Crystal, Symmetry, System, Theory, Remark, Result, observed
AuPF4, Cmmm, -, r²SCAN+D3(BJ), doubtful, ⟨d_NN⟩ 1.825 Å; average nearest-neighbor distance at the 6-coordinate P site 2.114 Å, -
monoclinic PtNi₃GeSi₃, Pm, -, MACE-MPA-0 (machine-learned potential), -, lowest zone-centre optic mode frequency (negative when imaginary) 95.13 cm⁻¹, -
tetragonal PdPtNi₂, P4mm, with the lattice vectors of CoPtNi₂, WC, -, "near-Fermi-level density of states (DOS, window half-width ≈ 0.2 eV) 1.373 states/eV per atom; average band velocity magnitude at E_F 2.791 10⁵ m/s; spin polarisation in the vicinity of the Fermi level -53.39 %; maximum site-projected spin moment 0.789 Bohr magnetons", -
tetragonal PtCo₂Si₃, P4/mmm, -, GGA-PBEsol, -, lowest zone-centre optic mode frequency (negative when imaginary) -38.27 cm⁻¹, -
α-SnSe, -, -, GW (G0W0 from PBE), "doubtful: the k-points may have missed a band edge, or a crossing of bands", calculated band gap 0.82 eV, "band gap = 0.83 eV (orthorhombic Pnma layered, 295 K, near-infrared absorption spectroscopy)"
K2TaNbO6, Fm-3m, -, r²SCAN, -, V/N 12.7 Å^3/atom, -
cubic Ba₂ZrSnO₆, Fm3̄m, -, GGA-PBE, -, lowest zone-centre optic mode frequency (negative when imaginary) 68.11 cm⁻¹; average ε_∞ 4.633; orientationally averaged refractive index in the long-wavelength limit 2.152; refractive index difference n_e − n_o 0.000, -
tetragonal CaHfAg₂Sn₄, P4/mmm, -, WC, doubtful, "near-Fermi-level density of states (DOS, window half-width ≈ 0.2 eV) 0.427 states/eV per atom", -
CuAu-ordered AlGaN2, P-4m2, -1% biaxial strain in the (001) plane, GGA-PBEsol, -, a-axis lattice constant 3.111 Å; unit-cell edge length c 4.472 Å; volumetric mass density 4.785 g/cc; ⟨d_NN⟩ 1.903 Å; shortest Al–neighbor distance in the first coordination shell 1.890 Å; longest Al–neighbour distance in the first coordination sphere 1.890 Å, -
NiO, -, "2D sheet, uniaxial strain of +2.4% in the sheet plane, transverse to the shortest primitive vector", rigid-ion Morse (force field), -, E_strained − E_unstrained 6.893 meV per atom; uniaxial stress as force per unit width (positive for tension) 2.180 N/m, -
orthorhombic NbW₂MoSe₈, Imm2, external pressure of 1.5 GPa, PBE+D3(BJ), -, V/N 19.5 Å^3/atom, -
monoclinic V₃CrP₃, C2/m, -, GGA-PBE, -, V/N 12.9 Å^3/atom, -
monoclinic SnSi₅C₆, C2, (100) plane strained biaxially by +0.8%, GGA-PBEsol, -, calculated smallest direct gap 1.426 eV, -
monoclinic Cs₂Y₂S₃O, Pm, -, PBE0@PBE, -, calculated smallest direct gap 3.761 eV, -
CsLi2Sb, Fm-3m, -, r²SCAN, -, CBM effective mass 0.40 m_0, -
rhombohedral AlInN₂, R3̄m, "uniaxial [0001] strain of +2.25%, laterally clamped", HSE06@PBE, -, calculated band gap 2.95 eV, "Al0.5In0.5N (alloy, wurtzite, P63mc): optical gap = 2.56 eV (film, sputtered on sapphire, degenerate n-type 10^20-10^21 cm-3, Burstein-Moss shifted)"